* RuCoAl2 in P4/mmm: WC density of states within about 0.2 eV of the Fermi energy 0.555 states/eV per atom, average electron speed at the Fermi level 3.857 10⁵ m/s
* Ge9C in Cm, +3% biaxial strain in the (010) plane: r²SCAN density of states within about 0.2 eV of the Fermi energy 0.060 states/eV per atom
* cubic gadolinium ruthenium manganese oxide Gd₂RuMnO₆ in Fm3̄m, in the La₂RuMnO₆ lattice: LDA (remark: doubtful) density of states within about 0.2 eV of the Fermi energy 0.728 states/eV per atom, electron spin polarization in an energy window around EF -58.40 %
* monoclinic hafnium titanium niobium nitride HfTiNb₂N₄ in P2/m, uniaxial strain ∥ [001]: +1%: PBEsol density of states within about 0.2 eV of the Fermi energy 0.392 states/eV per atom, energy difference ΔE with respect to the unstrained lattice 1.139 meV/atom, σ (uniaxial, tension positive) 3.647 GPa
* B2 RuSc in Pm3̄m, under an applied pressure of 12 GPa: PBE density of states within about 0.2 eV of the Fermi energy 0.822 states/eV per atom, average electron speed at the Fermi level 5.641 10⁵ m/s
* MgY4ScOs2 in R-3m: PBEsol density of states within about 0.2 eV of the Fermi energy 0.844 states/eV per atom
* rhombohedral zirconium titanium nitride Zr₂Ti₃N₅ in R3̄m, (0001)-plane biaxial strain: +1%, cell clamped out of plane: PBE density of states within about 0.2 eV of the Fermi energy 0.418 states/eV per atom, energy difference ΔE with respect to the unstrained lattice 3.592 meV/atom, average in-plane normal stress (+ tensile, − compressive) 5.592 GPa
* hexagonal hafnium carbide HfC in P6₃/mmc, NiAs-type before relaxation: PBE density of states within about 0.2 eV of the Fermi energy 0.227 states/eV per atom, average electron speed at the Fermi level 4.790 10⁵ m/s, arithmetic mean of the Voigt and Reuss shear moduli 134.6 GPa, Young's modulus (Voigt–Reuss–Hill average) 333.7 GPa, relative energy (rocksalt phase = 0) 552.3 meV/atom, isotropic Poisson ratio (VRH) 0.239 [expt.: HfC (Fm-3m): shear modulus 186 GPa (average shear modulus), Young's modulus 400 GPa (293 K); HfC (cubic, Fm-3m): Poisson's ratio 0.18]
* orthorhombic titanium platinum silicide TiPtSi₄ in Amm2: PBEsol density of states within about 0.2 eV of the Fermi energy 0.517 states/eV per atom
* MgCu2-type Fe₂Zr, uniaxial strain ∥ [110]: -1.5%: PBE density of states within about 0.2 eV of the Fermi energy 0.704 states/eV per atom, electron spin polarization in an energy window around EF -13.82 %, maximum spin magnetic moment on a single atom 1.898 Bohr magnetons [expt.: Fe2Zr (Fd-3m): ordered moment 2.11 μB (for Fe, leaving out a diffuse negative magnetisation, at 4.2 K, by polarised neutron diffraction, on a single crystal)]
* monoclinic Au-Ag-Sn compound Au₃AgSn₄ in P2/m: PBEsol density of states within about 0.2 eV of the Fermi energy 0.367 states/eV per atom
* trigonal PSTe₂Y₂ in P3̄m1: PBE density of states within about 0.2 eV of the Fermi energy 0.977 states/eV per atom
* lead chromium molybdenum telluride Pb₂CrMoTe₆, two-dimensional crystal: PBE density of states within about 0.2 eV of the Fermi energy 0.673 states/eV per atom, electron spin polarization in an energy window around EF 11.79 %, maximum spin magnetic moment on a single atom 2.538 Bohr magnetons
* monoclinic As₂Cl₂MnMo in Cm: optB88-vdW density of states within about 0.2 eV of the Fermi energy 0.474 states/eV per atom, electron spin polarization in an energy window around EF -4.38 %, maximum spin magnetic moment on a single atom 2.767 Bohr magnetons
* MnP-type GePt: PBEsol density of states within about 0.2 eV of the Fermi energy 0.256 states/eV per atom
* tetragonal BW, (001)-plane biaxial strain: -1%: PBEsol density of states within about 0.2 eV of the Fermi energy 0.297 states/eV per atom
* Si3CGe2 in P3m1: revPBE density of states within about 0.2 eV of the Fermi energy 0.122 states/eV per atom
* Ag3CuNi2Sn2 in Pm, -1% uniaxial strain along [001]: LDA (remark: doubtful: the average over energy may be far from the value at the Fermi level itself, and can even change the other way) density of states within about 0.2 eV of the Fermi energy 0.445 states/eV per atom
* InAgO in P4/mmm: RPBE density of states within about 0.2 eV of the Fermi energy 0.168 states/eV per atom, average electron speed at the Fermi level 6.903 10⁵ m/s, elastic stiffness constant C11 69.87 GPa, elastic stiffness constant C12 53.45 GPa, elastic stiffness constant C13 33.10 GPa, elastic stiffness constant C33 168.5 GPa
* tetragonal Ag-In compound Ag₃In₄ in I4/mmm, (001)-plane biaxial strain: +1.5%: PBE+D3(BJ) density of states within about 0.2 eV of the Fermi energy 0.330 states/eV per atom
* Cu2TlS2 in I4/mmm: vdW-DF-cx density of states within about 0.2 eV of the Fermi energy 0.591 states/eV per atom
* NiAs-type MoN: LDA density of states within about 0.2 eV of the Fermi energy 0.492 states/eV per atom, average electron speed at the Fermi level 6.777 10⁵ m/s
* orthorhombic lead palladium oxide PbPd₂O₃ in Cmmm: PBEsol density of states within about 0.2 eV of the Fermi energy 0.583 states/eV per atom
* orthorhombic W-Mo-Co compound WMoCo₂ in Cmmm, in the TaMoCo₂ lattice: LDA density of states within about 0.2 eV of the Fermi energy 0.723 states/eV per atom, average electron speed at the Fermi level 4.232 10⁵ m/s, maximum spin magnetic moment on a single atom 0.000 Bohr magnetons
* AgCuCd in Imma, -0.75% uniaxial strain along [001]: PBEsol density of states within about 0.2 eV of the Fermi energy 0.343 states/eV per atom, energy difference ΔE with respect to the unstrained lattice 0.153 meV/atom, σ (uniaxial, tension positive) -0.360 GPa
* trigonal gold indium selenide AuInSe₂ in P3m1: PBEsol density of states within about 0.2 eV of the Fermi energy 0.188 states/eV per atom
* orthorhombic Nb-W-Mo compound NbW₂Mo in Cmm2: MS2 density of states within about 0.2 eV of the Fermi energy 0.408 states/eV per atom, average electron speed at the Fermi level 7.356 10⁵ m/s
* hexagonal hafnium tungsten nitride HfWN₂ in P6̄m2, uniaxial strain ∥ [11̄00]: +3%: PBEsol density of states within about 0.2 eV of the Fermi energy 0.336 states/eV per atom, energy difference ΔE with respect to the unstrained lattice 7.108 meV/atom, σ (uniaxial, tension positive) 7.102 GPa
* Be2YNbSi2 in P-3m1, -1% biaxial strain in the (0001) plane: PBE density of states within about 0.2 eV of the Fermi energy 0.203 states/eV per atom
* cubic Cu-Co compound Cu₃Co in Fm3̄m: r²SCAN (remark: not the ground state) density of states within about 0.2 eV of the Fermi energy 0.436 states/eV per atom, average electron speed at the Fermi level 7.586 10⁵ m/s, electron spin polarization in an energy window around EF -34.05 %, maximum spin magnetic moment on a single atom 1.940 Bohr magnetons
* rhombohedral sodium silver antimonide NaAg₄Sb₂ in R3̄m, +3% [11̄00] uniaxial strain, lateral dimensions fixed: PBEsol density of states within about 0.2 eV of the Fermi energy 0.295 states/eV per atom, energy difference ΔE with respect to the unstrained lattice 5.799 meV/atom, σ (uniaxial, tension positive) 2.788 GPa
* orthorhombic Ag₃Sn, (001)-plane biaxial strain: +1.5%, cell clamped out of plane: PBE+D3 density of states within about 0.2 eV of the Fermi energy 0.286 states/eV per atom